## CoRu3 (10-10) [P6_3/mmc], no spin
DFT-LDA results
work function: 5.23 eV

## AgCdGaTe3 [C222_1]
an optimally tuned hybrid (PBE-based) results
tuned short-range Fock exchange fraction α: 30.8 %
spread of the Wannier function used for tuning: 3.17 Å²

## LiHgI3 (130) [Cmc2_1]
r²SCAN+rVV10 results
remark: perhaps lowered by a distortion
surface formation energy: 0.21 J/m²

## Ta4FeGa [P4/mcc]
r2SCAN meta-GGA results
mean atomic volume: 16.4 Å^3/atom

## PtSbSe [P2_13]
Eliashberg theory (on r²SCAN's linear response, with PBEsol's spin-orbit correction) results
γ (r2SCAN, with SOC correction if any): 5.73 mJ/(mol K²)
superconducting transition temperature from anisotropic Eliashberg theory in r2SCAN, including any correction for spin-orbit coupling: 1.7 K
r2SCAN electron-phonon coupling constant λ including any spin-orbit correction: 0.55
superconducting critical temperature T_c (isotropic Migdal–Eliashberg, r2SCAN, with any spin–orbit coupling correction): 1.5 K
defect-free London length λ_L calculated with r2SCAN, including the spin-orbit correction if any: 77 nm
intrinsic coherence length ξ_0 (r²SCAN, SOC-corrected where applicable): 245 nm

## Ca2FePdO6 [P21/c]
HSE06 hybrid DFT results
mean atomic volume: 10.9 Å^3/atom

## Ba2Si3O8 [P21/c]
r²SCAN0, of the electrons alone, at long wavelengths results
linear birefringence: 0.023
optical refractive index: 1.593
measured: refractive index 1.62 (at 589 nm, least principal value)

## ordered Sn0.5Ge0.5O2 [I-4]
r2SCAN meta-GGA results
clamped-ion permittivity ε_∞ computed with the r2SCAN functional: 2.71

## GdCuO3 [R-3c]
r²SCAN+U results
formation energy per atom: -2.20 eV atom⁻¹

## Zr2Cu [I4/mmm]
r²SCAN, from the optical spectrum results
Drude plasma frequency: 3.89 eV

## Sr4Cu3Mn2O4Se4 [Ibam]
PBEsol+DMFT at 600 K results
remark: sensitive to the assumed scattering
DMFT power factor in the paramagnetic state at 600 K: 0.6 μW/(cm K²)

## LaNi4Au8 [I4/mmm]
r2SCAN meta-GGA results
mean atomic volume: 16.6 Å^3/atom

## Sc2HfO5 [Cmcm]
r2SCAN meta-GGA results
clamped-ion permittivity ε_∞ computed with the r2SCAN functional: 3.88

## LaAgIn5 (111) [P4/mmm]
r²SCAN+rVV10 results
work function: 3.88 eV

## MnFe2B4 (112) [Immm]
r2SCAN meta-GGA results
work function: 5.02 eV

## YCu2ScTe4 [P3m1]
r²SCAN+rVV10 results
volumetric mass density: 6.01 g/cm³
energy relative to the most stable decomposition products: 37 meV/atom
energy of cohesion: 4.32 eV atom⁻¹

## NaCa3MgFeSi4O14 [P1]
r2SCAN meta-GGA results
remark: the magnetic order is undecided
maximum local moment m_max: 3.73 μB
magnetic polarization J: 0.19 T
energetic preference for ferromagnetism over the lowest-lying alternative ordering: 0.0 meV per magnetic atom

## Li2MnSiS4 [I-4]
HSE06, on the structure from r²SCAN, of the electrons alone, at long wavelengths results
linear birefringence: 0.051
optical refractive index: 2.043

## LiSbS2 [R-3]
r2SCAN meta-GGA results
computed Kane energy at the minimum direct band gap: 0.29 eV

## GaOF [P4_12_12]
r2SCAN meta-GGA results
mean atomic volume: 11.2 Å^3/atom

## CaPr2BeO5 [Pna21]
r2SCAN meta-GGA results
mean atomic volume: 12.5 Å^3/atom

## ordered Mg0.5Zn0.5Te [I-42d]
HSE06 hybrid DFT results
computed smallest valence-to-conduction band separation at the same k-point: 2.79 eV

## Zr2TiO6 [P4_2/mnm]
HSE06 hybrid DFT results
mean atomic volume: 11.9 Å^3/atom

## Ba2CuGeSi2 [Fmmm]
r2SCAN meta-GGA results
mean atomic volume: 25.7 Å^3/atom

## Y2HgTe (010) [Cmcm]
r2SCAN meta-GGA results
work function: 3.31 eV

## TeO2 [P2_12_12_1], wavelength: 532
HSE06 with independent particles results
linear absorption coefficient at a wavelength of 532 nm from HSE06 hybrid-functional bands: 0 per μm
HSE06 high-frequency dielectric constant in the independent-particle approximation: 4.44
Abbe number ν_d calculated with HSE06 bands: 23.4
measured: TeO2 (alpha, tetragonal paratellurite, P41212): electronic permittivity 5.38 (single crystal, along c, 300 K, FT-IR reflectance)

## TaNb4C4 [I4/m]
r2SCAN meta-GGA results
volumetric mass density: 9.02 g/cm³
energy relative to the most stable decomposition products: 40 meV/atom
energy of cohesion: 7.77 eV atom⁻¹
DOS at the Fermi level: 0.34 per eV per atom

## PbMg(CO3)2 [R-3]
an NMR calculation (GIPAW in r²SCAN-L, calibrated on measured shifts) results
average carbon-13 chemical shift: 165.3 ppm

## Li5Fe3As2O10 [P1]
r²SCAN+U results
formation energy per atom: -1.78 eV atom⁻¹

## Ni6Zn2C [P4/mmm]
r2SCAN meta-GGA results
redness minus yellowness (a* − b*): -11.6

## Ba2Sc2O5 [Pbam]
PBE0 results
high-frequency dielectric constant: 3.84
lowest optical phonon frequency at Γ: 71 cm⁻¹
highest zone-centre phonon wavenumber with the longitudinal-optical (LO) correction: 739 cm⁻¹

## Pr2O2S [P-3m1]
r²SCAN+rVV10 results
mean atomic volume: 19.0 Å^3/atom